Computed values

AgInGeTeS3 (P1) | PBEsol | isotropic aggregate VS 1.736 km s⁻¹ | θD from the mean sound velocity 194.8 K
CdZn4Se4Te (R3m), at 1.5 GPa | r2SCAN | relative change in volume ΔV/V0 -2.445 %
La4SnSe3 (I4/mmm), +1.6% uniaxial strain along [100] | MACE-MPA-0 (machine-learned potential) | average volume per atom 30.6 Å³ per atom
Hf3BN2 (Immm), -1.5% biaxial strain in the (001) plane | r2SCAN | a-axis length 3.224 Å | lattice parameter b 4.537 Å | c 9.902 Å | D_calc 13.17 g/cc | avg. NN distance rNN 2.269 Å | shortest center-to-vertex distance in the B coordination polyhedron 2.268 Å
wurtzite boron phosphide, +1.5% biaxial strain in the (11-20) plane | PBEsol | average volume per atom 11.8 Å³ per atom; vs measured: unstrained BP (F-43m): volume = 11.68 Å³/atom (diffraction)
CsKCdO2 (C2/m) | HSE06 (remark: doubtful: it includes the strain energy of another functional's geometry) | enthalpy of formation -1.04 eV per atom
MgHg4Se5 (I-4) | PBEsol (remark: without LO-TO splitting) | ω_max(Γ) 267 cm-1
Ca3AlN3 (P4/mmm), +2% uniaxial strain along [001] | PET-OMAD-S (machine-learned potential) (remark: without LO-TO splitting) | ω_max(Γ) 917 cm-1
Ir5Ni (P4/mmm), +1% biaxial strain in the (110) plane | HSE06 | calculated energy gap 0.00 eV
Ba2SrV2O8 (R-3m) | DD-RSH-CAM | calculated energy gap 7.33 eV
TiMoN2 (I4_1/amd) | PBEsol+DMFT | largest screened d-shell local moment in the paramagnetic phase 0.250 Bohr magnetons | largest instantaneous d-shell magnetic moment 1.691 Bohr magnetons | quasiparticle mass renormalisation 1.232
RuCuBi2O6 (R3) | PBEsol (remark: not the ground state; doubtful: the cell's symmetry or starting geometry may have kept it from a lower structure) | density of states within about 0.2 eV of the Fermi energy 0.604 states/eV per atom | spin polarization ratio near the Fermi energy -14.44 % | maximum local spin moment 0.645 Bohr magnetons
Sc4PdAg3 (P4/mmm) | MS2 | calculated energy gap 0.00 eV
NiAl (P213) | PBEsol | enthalpy of formation -0.65 eV per atom; vs measured: NiAl (Pm-3m): formation enthalpy = -120 kJ/mol (give or take 0.041, by oxide melt solution calorimetry)
SrCuO6I (P312) | HSE06 | average volume per atom 13.6 Å³ per atom
NaTaOCl4 (C2), -2.4% biaxial strain in the (100) plane | r2SCAN+D3(BJ) | calculated minimum direct band gap 3.221 eV
BeAg2SnTe4 (I-42m), +0.75% shear strain between [100] and [001] | PBEsol | density of states within about 0.2 eV of the Fermi energy 0.199 states/eV per atom | energy relative to the unstrained structure 0.118 meV/atom | τ 0.171 GPa
Ti4GaSn (P-6m2) | PET-MAD-S 1.6 (machine-learned potential) | enthalpy of formation -0.41 eV per atom
GaAlTe2 (Pnma) | r2SCAN | electron band mass 0.40 mₑ
Ca4Si2Se7S (Pm), +0.8% biaxial strain in the (100) plane | TASK | calculated minimum direct band gap 3.682 eV
Mg2Pb2SnS5 (R3m), at 2 GPa | PBEsol (remark: without LO-TO splitting) | ω_max(Γ) 324 cm-1
PtCoGeSi (Pmn2_1) | PBEsol (remark: without LO-TO splitting) | ω_max(Γ) 463 cm-1
Sr3AlO (Pm-3m) | HSE06 | enthalpy of formation -1.19 eV per atom
TiNbMoPt (F-43m) | HSE06 | density of states within about 0.2 eV of the Fermi energy 0.736 states/eV per atom | mean magnitude of the group velocity on the Fermi surface 3.927 10⁵ m/s | arithmetic mean of the Voigt and Reuss shear moduli 90.94 GPa | E_VRH 240.7 GPa | elastic stiffness constant C11 361.4 GPa | elastic stiffness constant C12 159.7 GPa
TaPt2Ag (I4/mmm) | r2SCAN | enthalpy of formation -0.43 eV per atom
double perovskite Cs2NaInBr6 | TM | enthalpy of formation -1.65 eV per atom
Sr2Li2HfSe5 (C2/m) | PBEsol | calculated minimum direct band gap 0.846 eV
Co2PtPdSi2 (P4mm) | PBEsol | min. optical phonon freq. at Γ (imag. as negative) 104.6 cm-1
AgInC4P2N2 (Cmm2) | PBEsol | average volume per atom 29.8 Å³ per atom
W4Rh (I4/m) | HSE06 (remark: without LO-TO splitting) | ω_max(Γ) 197 cm-1
BiGaO3 (Cm) | r2SCAN | electron band mass 0.38 mₑ
InGaAl2P4 (Cm), -4.5% biaxial strain in the (001) plane, other dimensions held | HSE06 | calculated energy gap 1.78 eV